DFT results

| crystal | symmetry | system | functional | remark | result | experimental value |
|---|---|---|---|---|---|---|
| Au-Cu-In compound Au3Cu4In2 | C2/m | keeping the Au3Ag4In2 lattice | HSE06 hybrid DFT | - | N(E) within ~0.2 eV of E_F 0.276 states/eV per atom | - |
| lead cadmium tin selenide PbCdSn2Se4 | P-1 | - | r2SCAN meta-GGA | - | theoretical density 6.779 g/cm3; average nearest-neighbor distance 2.946 angstrom; cell length a 8.447 angstrom; lattice constant b 8.450 angstrom; c 8.450 angstrom | - |
| Nb-Mo-Au compound Nb2MoAu2 | I4/mmm | - | HSE06 hybrid DFT | - | elastic modulus C33 298.1 GPa; elastic modulus C44 69.40 GPa; Poisson's ratio (Voigt–Reuss–Hill average) 0.338; v_L (polycrystal) 4.868 km s⁻¹; transverse acoustic velocity v_T in polycrystalline form 2.409 km s⁻¹; θ_D^el 313.4 K | - |
| Ti2W3Si2C7 | R3m | - | r2SCAN meta-GGA | - | N(E) within ~0.4 eV of E_F 0.376 states/eV per atom | - |
| Na2ZnSiSe4 | I-4 | at 4 GPa | vdW-DF | - | electron band mass 0.23 mₑ | - |
| C8H10O4 | P21 | - | r2SCAN+D3(BJ) | - | average volume per atom 8.3 A^3/atom | volume = 8.64 Å³/atom (291 K, diffraction) |
| PtSn2S3Se3 | P3m1 | - | SCAN0 | - | calculated energy gap 1.84 eV | - |
| FeCoPI | - | sheet, +3% biaxial strain in its plane | r2SCAN meta-GGA | doubtful | work function 3.19 eV | - |
| L12 GaFe3 | - | 120° magnetically ordered state | r2SCAN meta-GGA | - | magnetization M 0.00 Bohr magnetons per atom | - |
| CuSiF6 | R-3 | - | r2SCAN meta-GGA | - | average volume per atom 10.8 A^3/atom | - |
| CaOF | C2/m | - | DFT (PBEsol) | - | average volume per atom 12.8 A^3/atom | - |
| GaInPAs | Cm | +1% [001] uniaxial strain | r2SCAN meta-GGA | - | cell length a 13.58 angstrom; lattice constant b 4.076 angstrom; c 7.150 angstrom; theoretical density 4.949 g/cm3; average nearest-neighbor distance 2.448 angstrom; minimum first-shell coordination distance d_min of In 2.514 angstrom | - |